First-principles data

Task: estimate the HSEsol result for an ordered Hg₀.₅Cd₀.₅Se(112̄0) slab in P3m1 (thickness t = 4.4 Å).
Answer: calculated Eg 2.51 eV

Q: What does WC give for the (0001) surface of Ti3N2 in R-3c (4.8 Å film)?
A: The calculated Eg is 0.00 eV.

In experiments on bulk PbBr2 (Pnma), the band gap is 4.1 eV (8 K, two-photon excitation spectroscopy).
Task: estimate the HSE03 result for a sheet of PbBr₂ (lead bromide) in P6₃mc (number of layers: 3).
Answer: calculated Eg 3.27 eV

Q: What does HSE06 give for zinc-blende hafnium carbide?
A: The calculated Eg is 1.02 eV.